Computed values

DFT-r2SCAN gives Hf2Zr2WC5 (P63/mmc) a cell volume per atom of 12.2 Å³/atom.
r²SCAN+rVV10 predicts that Ag1 Al1 Te2 (#122) has a cell volume per atom of 30.2 Å³/atom. Measurements on Ag1 Al1 Te2 (I-42d) find a volume of 29.31 Å³/atom (diffraction).
DFT-r2SCAN gives Al3 Au1 Rh1 (#156) a cell volume per atom of 16.2 Å³/atom.
r²SCAN+rVV10 predicts that Nb1 S2 Se1 (#2) has a cell volume per atom of 20.1 Å³/atom.
DFT-r2SCAN gives Al6 Cd1 Ga3 Hg3 Ir8 Pd3 (#25) a cell volume per atom of 15.1 Å³/atom.
DFT-r2SCAN predicts that FeRuP (P-62m) has a cell volume per atom of 11.8 Å³/atom.
r²SCAN+rVV10 gives Ag1 Cl6 Cs2 Sc1 (#225) a cell volume per atom of 27.9 Å³/atom.
r²SCAN+rVV10 gives In1 O4 V1 (#2) a cell volume per atom of 14.4 Å³/atom. Experimentally, In1 O4 V1 (Cmcm) has a volume of 13.53 Å³/atom (diffraction).
DFT-r2SCAN predicts that BaRh4Ir4Ga6Bi2 (P4/mmm) has a cell volume per atom of 17.6 Å³/atom.
DFT-r2SCAN predicts that In1 Ru2 Y2 (#127) has a cell volume per atom of 21.2 Å³/atom.
DFT-r2SCAN gives In6 Ni4 Pt6 Sb3 Te1 Zr10 (#1) a cell volume per atom of 20.7 Å³/atom.
DFT-r2SCAN gives Fe10BeZn (P4/mmm) a cell volume per atom of 11.5 Å³/atom.
DFT-r2SCAN gives tetragonal SrTiO3 a cell volume per atom of 11.9 Å³/atom. As measured, it has a volume of 11.84 Å³/atom (diffraction).
DFT-PBEsol gives Nb2 O6 Ta1 (#136) a cell volume per atom of 11.7 Å³/atom.
DFT-r2SCAN gives Gd16Si7O36(AsO4) (P1) a cell volume per atom of 13.1 Å³/atom.
r²SCAN+rVV10 gives Li1 P1 Sn1 (#160) a cell volume per atom of 22.4 Å³/atom.
DFT-r2SCAN predicts that In1 S2 Si1 Zr2 (#164) has a cell volume per atom of 21.6 Å³/atom.
DFT (LDA) gives Au4 Li5 (#164) a cell volume per atom of 13.8 Å³/atom.
DFT-r2SCAN predicts that SrCaHo2Sb2Se2 (I4/mmm) has a cell volume per atom of 29.0 Å³/atom.
r²SCAN+U gives K3 Na1 Ni4 O14 Si4 (#149) a cell volume per atom of 11.0 Å³/atom.
DFT-r2SCAN gives C1 Lu4 N16 Na2 P2 Si7 (#8) a cell volume per atom of 11.7 Å³/atom.
DFT-PBEsol predicts that MoBe2 (Fd-3m) has a cell volume per atom of 10.2 Å³/atom.
DFT-r2SCAN gives Al2 Ga2 Re3 Si4 Tc1 (#99) a cell volume per atom of 13.5 Å³/atom.
DFT-r2SCAN predicts that B1 YN has a cell volume per atom of 14.7 Å³/atom. Experimentally, it has a volume of 14.65 Å³/atom (diffraction).